DFT results

Within r2SCAN, tetragonal BaAl2Si2 (space group #139) is found to have a density of states within about 0.2 eV of the Fermi energy of 0.220 states/eV per atom.

w-BN (space group #186) (+0.75% shear, axes [11-20] and [0001]) was studied in revPBE, where its hole effective mass mh* harmonically averaged over directions equals 0.698 m_e, its energy relative to the unstrained structure equals 0.349 meV/atom and its shear component of the stress tensor equals 2.496 GPa.

Within TPSS, trigonal CaZn2Sb2 (space group #164) is found to have a mean atomic volume of 25.3 Å^3/atom. As measured, it has a volume of 25.50 Å³/atom (diffraction).

WC-type NbN (space group P-6m2) was studied in PBEsol, where its cell parameter a equals 2.935 Å, its c lattice constant equals 2.857 Å, its theoretical density equals 8.331 g cm⁻³, its average nearest-neighbour interatomic distance equals 2.216 Å, its shortest N–neighbor distance in the first coordination shell equals 2.216 Å and its distance from nitrogen to the furthest atom in its first coordination sphere equals 2.216 Å. When it is measured, a = 2.95 Å (WC type, Nb-rich limit of homogeneity range). When NbN (hexagonal) is measured, the density is 8.4 g/cm³.

Within LDA, C54 TiSi2 (+1.5% [010] uniaxial strain) is found to have a density of states within about 0.2 eV of the Fermi energy of 0.357 states/eV per atom, an energy relative to the unstrained structure of 2.994 meV/atom and an axial stress under uniaxial loading (tensile positive) of 4.708 GPa.

tetragonal TaAl (space group #123) was studied in PBEsol, where its formation energy per atom equals -0.22 eV/atom. In the lab, TaAl (phase not stated) shows a formation enthalpy of -19.2 kcal/mol (298 K).

Within PBE, cubic CaPb3Se4 (space group #221) is found to have a polycrystalline longitudinal sound velocity of 3.470 km/s, a vt (polycrystal) of 1.977 km/s and a Debye temperature (elastic) of 212.5 K.

Within r2SCAN, NbTa2VC4 (space group P4/mmm) is found to have a density of states within about 0.2 eV of the Fermi energy of 0.440 states/eV per atom.